Computed values

Sn₃Se₂Te (P3̄m1, trigonal), +1.5% biaxial strain in (0001), no Poisson relaxation | SevenNet-0 (machine-learned potential) (remark: without LO-TO splitting) | highest zone-center phonon: 158 cm⁻¹
rock salt lanthanum monosulphide | WC (remark: without LO-TO splitting) | highest zone-center phonon: 267 cm⁻¹
ThPt₃ (Pm3̄m, cubic) | LDA (remark: without LO-TO splitting) | highest zone-center phonon: 151 cm⁻¹
BeGeCTe (I2₁2₁2₁, orthorhombic) | PET-MAD-S 1.6 (machine-learned potential) (remark: without LO-TO splitting) | highest zone-center phonon: 610 cm⁻¹
Mn3RhN (Pm-3m), at 3 GPa | LDA (remark: without LO-TO splitting) | highest zone-center phonon: 633 cm⁻¹
Zr₂Si (dizirconium silicide) (R3̄m, rhombohedral) | PBE (remark: without LO-TO splitting) | highest zone-center phonon: 370 cm⁻¹
PbGe₃ (P3m1, trigonal), constrained to the SnGe₃ lattice | LDA (remark: doubtful: differences from other cells or methods may come from unequal k-meshes, smearings or other settings; without LO-TO splitting) | highest zone-center phonon: 275 cm⁻¹
delta-tungsten mononitride (P6̄m2, hexagonal), -1.5% isotropic strain within the (0001) plane | r2SCAN (remark: without LO-TO splitting) | highest zone-center phonon: 487 cm⁻¹
wurtzite cadmium(II) sulfide | r2SCAN (remark: without LO-TO splitting) | highest zone-center phonon: 297 cm⁻¹; vs experimental value: CdS (F-43m): highest zone-centre phonon = 246 cm⁻¹ (film, 4.1 nm, 100 K, in situ resonant Raman)
Sn₃S₂Se (I4/mmm, tetragonal), constrained to the Pb₃S₂Se lattice | PBEsol (remark: without LO-TO splitting) | highest zone-center phonon: 155 cm⁻¹
ilmenite-type zinc metasilicate | rigid-ion Morse (force field) (remark: without LO-TO splitting) | highest zone-center phonon: 922 cm⁻¹
zinc blende carborundum | PET-OMAD-S (machine-learned potential) (remark: without LO-TO splitting) | highest zone-center phonon: 782 cm⁻¹; vs experimental value: highest zone-centre phonon = 797.5 cm⁻¹ (3C (zinc blende), 292 K, FTIR reflectance)
cubic tungstic oxide | r2SCAN (remark: without LO-TO splitting) | highest zone-center phonon: 588 cm⁻¹
rock salt calcium monotelluride | PBEsol (remark: without LO-TO splitting) | highest zone-center phonon: 162 cm⁻¹
GeAl₂ (P3̄m1, trigonal) | PET-MAD-S 1.6 (machine-learned potential) (remark: without LO-TO splitting) | highest zone-center phonon: 275 cm⁻¹
ZrGeTe (P4/nmm), +2.4% uniaxial strain along [001] | PET-OMat-S+D3(BJ) (machine-learned potential) (remark: without LO-TO splitting) | highest zone-center phonon: 233 cm⁻¹